First-principles data

SevenNet-l3i5+D3(BJ) (machine-learned potential) run on cubic CaTiO3 [Pm-3m] finished: mean atomic volume = 11.5 Å³ per atom; vs observed: CaTiO3 (Pnma): volume = 11.17 Å³/atom (298 K, diffraction)
PBEsol run on rock-salt strontium selenide, -2.4% [001] uniaxial strain finished: mean atomic volume = 29.2 Å³ per atom; vs observed: unstrained SrSe (Fm-3m): volume = 30.23 Å³/atom (diffraction)